First-principles data

Formula  Space group  Case  Method  Remark  Result  expt.
InAlN2 (indium aluminum nitride)  I-42d  Sn_In, 1 of 8 replaced  DFT (PBE)  -  theoretical largest spacing between adjacent energy levels near the Fermi level 1.176 eV; theoretical energy separation between the highest filled and lowest empty states 0.000 eV  Al0.5In0.5N (alloy, wurtzite, P63mc): optical gap 2.56 eV (film, sputtered on sapphire, degenerate n-type 10^20-10^21 cm-3, Burstein-Moss shifted)
SrAl4O7 (strontium aluminum oxide)  C2/c  neutral O_i, 24-atom supercell  HSE06@PBE  -  theoretical largest spacing between adjacent energy levels near the Fermi level 5.502 eV; theoretical energy separation between the highest filled and lowest empty states 5.502 eV  SrAl4O7 (C2/c): optical gap 5.11 eV (powder, doped with 15% Dy3+, combustion synthesis, UV absorption)
Al4In4ScY3N12  P3m1  -  HSE06+D3(BJ)  -  theoretical largest spacing between adjacent energy levels near the Fermi level 2.677 eV; theoretical energy separation between the highest filled and lowest empty states 2.677 eV  -
InS  P-6m2  -  PBEsol+D3(BJ)  -  theoretical largest spacing between adjacent energy levels near the Fermi level 0.701 eV; theoretical energy separation between the highest filled and lowest empty states 0.701 eV  InS (orthorhombic, Pnnm): band gap 1.9 eV
Mg2BeS2Se  P3m1  neutral Se_S (next to 3 Be and 1 Mg), 24-atom supercell  revPBE  -  theoretical largest spacing between adjacent energy levels near the Fermi level 2.696 eV; theoretical energy separation between the highest filled and lowest empty states 2.696 eV  -
Na2LiGaAs2 (sodium lithium gallium arsenide)  Cmce  neutral Li_Na (site 2 of 2), 24-atom supercell  HSE06@PBE  -  theoretical largest spacing between adjacent energy levels near the Fermi level 1.289 eV; theoretical energy separation between the highest filled and lowest empty states 1.289 eV  -
SiO2  P6322  -  r²SCAN+rVV10  -  theoretical largest spacing between adjacent energy levels near the Fermi level 5.973 eV; theoretical energy separation between the highest filled and lowest empty states 5.973 eV  SiO2 (amorphous, fused silica): band gap 9.0 eV (298 K)
Al9Sc9S2N16  P31m  pair in the far arrangement  HSE06 hybrid DFT  -  theoretical largest spacing between adjacent energy levels near the Fermi level 3.449 eV; theoretical energy separation between the highest filled and lowest empty states 0.000 eV; cell spin magnetic moment 2 μ_B; largest local spin magnetic moment μ_spin 0.179 μ_B  -
In3As2Sb  I-4m2  -  PBE0  -  theoretical largest spacing between adjacent energy levels near the Fermi level 1.014 eV; theoretical energy separation between the highest filled and lowest empty states 1.014 eV  -
LiTl2InF6 (lithium thallium indium fluoride)  Fm-3m  -  PBE0  -  theoretical largest spacing between adjacent energy levels near the Fermi level 5.933 eV; theoretical energy separation between the highest filled and lowest empty states 5.933 eV  -
Sn4S7Se  R3m  Cl_S (site 2 of 3), 1 of 14 replaced  PW91  -  theoretical largest spacing between adjacent energy levels near the Fermi level 0.860 eV; theoretical energy separation between the highest filled and lowest empty states 0.000 eV  -
ScGa3O6 (scandium gallium oxide)  Cm  -  HSE06 hybrid DFT  -  theoretical largest spacing between adjacent energy levels near the Fermi level 4.230 eV; theoretical energy separation between the highest filled and lowest empty states 4.230 eV  -
rutile MgF2  -  O_F, biaxial ε_∥ = +1.5% on (001), doping level 1/16  PBE0@PBE  doubtful  theoretical largest spacing between adjacent energy levels near the Fermi level 5.121 eV  undoped MgF2 (P42/mnm): optical gap 11.8 eV (single crystal, approximate one-photon absorption edge)
YSb (yttrium antimonide)  F-43m  -  r2SCAN meta-GGA  -  theoretical largest spacing between adjacent energy levels near the Fermi level 1.742 eV; theoretical energy separation between the highest filled and lowest empty states 1.742 eV  -
antifluorite Rb2S  Fm-3m  I_S, dopant: I, 6.25%  DFT-LDA  doubtful: the moment doesn't fit the electron count, so bands are partly filled on this k-mesh  theoretical largest spacing between adjacent energy levels near the Fermi level 1.815 eV; theoretical energy separation between the highest filled and lowest empty states 0.000 eV  -
BaPbSn2F8 (barium lead tin fluoride)  -  neutral V_F (site 3 of 4) in a sheet, 24-atom supercell  HSE03  doubtful: a hybrid seldom loses a moment, so this one has probably kept a false state from its start  theoretical largest spacing between adjacent energy levels near the Fermi level 3.350 eV; theoretical energy separation between the highest filled and lowest empty states 0.000 eV; cell spin magnetic moment 0.000 μ_B; largest local spin magnetic moment μ_spin 0.000 μ_B  -
HfZr2TiO8 (hafnium zirconium titanium oxide)  Cm  neutral V_O (site 7 of 8), 36-atom supercell  r2SCAN meta-GGA  -  theoretical largest spacing between adjacent energy levels near the Fermi level 2.961 eV; theoretical energy separation between the highest filled and lowest empty states 0.349 eV  -
MgZnO2  R-3m  under -1.6% of biaxial strain in the (0001) plane ({111} on the underlying cubic axes)  r²SCANh  -  theoretical largest spacing between adjacent energy levels near the Fermi level 4.110 eV; theoretical energy separation between the highest filled and lowest empty states 4.110 eV  Mg0.5Zn0.5O (alloy): band gap 4.5 eV (film, metastable solid solution)
Cd4Te3Se  P-43m  P_Se, 1 of 4 replaced  DFT (PBEsol)  -  theoretical largest spacing between adjacent energy levels near the Fermi level 0.532 eV; theoretical energy separation between the highest filled and lowest empty states 0.000 eV  -
CdZnTe2  P3m1  In substituting for Cd, 25% In  r2SCAN meta-GGA  -  theoretical largest spacing between adjacent energy levels near the Fermi level 0.821 eV; theoretical energy separation between the highest filled and lowest empty states 0.000 eV  -
Y2CdP2Br2  R3m  -  SCAN  -  theoretical largest spacing between adjacent energy levels near the Fermi level 0.714 eV; theoretical energy separation between the highest filled and lowest empty states 0.714 eV  -
SrAu2O4 (strontium gold oxide)  I41/a  -  DFT (PBE)  -  theoretical largest spacing between adjacent energy levels near the Fermi level 1.618 eV; theoretical energy separation between the highest filled and lowest empty states 1.618 eV  -
zinc-blende InAs  -  P_As, 1 of 16 replaced  B3LYP  -  theoretical largest spacing between adjacent energy levels near the Fermi level 0.790 eV; theoretical energy separation between the highest filled and lowest empty states 0.790 eV  undoped InAs (zinc blende, F-43m): band gap 0.36 eV
W4S7Se  P3m1  neutral S_i, 48-atom supercell  HSE06+D3(BJ)  -  theoretical largest spacing between adjacent energy levels near the Fermi level 1.039 eV; theoretical energy separation between the highest filled and lowest empty states 1.039 eV  -
alpha-Si3N4  -  S_N (site 4 of 4), 1 of 16 replaced  mBJ  -  theoretical largest spacing between adjacent energy levels near the Fermi level 5.062 eV; theoretical energy separation between the highest filled and lowest empty states 0.000 eV  undoped Si3N4 (P31c): optical gap 5.6 eV (powder, diffuse reflectance edge)
chalcopyrite InAgSe2  I-42d  Zn_Ag, dopant: Zn, 12.5%  r2SCAN meta-GGA  -  theoretical largest spacing between adjacent energy levels near the Fermi level 0.309 eV; theoretical energy separation between the highest filled and lowest empty states 0.000 eV  undoped InAgSe2 (I-42d): band gap 1.19 eV (optical transmission edge)
Zn6S2SeTe3  P3m1  neutral V_Zn (site 3 of 6), 36-atom supercell  rSCAN  doubtful: the moment doesn't fit the electron count, so bands are partly filled on this k-mesh  theoretical largest spacing between adjacent energy levels near the Fermi level 0.919 eV; theoretical energy separation between the highest filled and lowest empty states 0.000 eV  -
Cs2HfCl6 (cesium hafnium chloride)  Fm-3m  neutral V_Hf, 36-atom supercell  HSE06@PBE  -  theoretical largest spacing between adjacent energy levels near the Fermi level 2.604 eV; theoretical energy separation between the highest filled and lowest empty states 2.403 eV; cell spin magnetic moment 4 μ_B; largest local spin magnetic moment μ_spin 0.393 μ_B  undoped Cs2HfCl6 (Fm-3m): optical gap 5.6 eV (powder, photoluminescence excitation maximum of the intrinsic 375 nm emission)
defect chalcopyrite In2HgSe4  -  Au_Hg, 1 of 5 replaced  DFT (PBEsol)  -  theoretical largest spacing between adjacent energy levels near the Fermi level 0.368 eV; theoretical energy separation between the highest filled and lowest empty states 0.000 eV  undoped In2HgSe4 (I-4): band gap 1.58 eV (experimental column of Table 2)
Y2O3 (yttrium oxide)  R-3c  La_Y, 1 of 12 replaced  HSE06@PBE  -  theoretical largest spacing between adjacent energy levels near the Fermi level 5.938 eV; theoretical energy separation between the highest filled and lowest empty states 5.938 eV  undoped Y2O3 (bixbyite, Ia-3): band gap 5.5 eV
Y2Sc2AlN5 (yttrium scandium aluminum nitride)  Cm  Pb_Sc (site 1 of 2), dopant: Pb, 10%  vdW-DF-cx  -  theoretical largest spacing between adjacent energy levels near the Fermi level 0.474 eV; theoretical energy separation between the highest filled and lowest empty states 0.000 eV  -
15R-SiC  -  P_Si (site 1 of 5), 1 of 20 replaced  PBE+D3(BJ)  -  theoretical largest spacing between adjacent energy levels near the Fermi level 1.848 eV; theoretical energy separation between the highest filled and lowest empty states 0.000 eV  undoped SiC (15R, R3m): band gap 3.0 eV (indirect)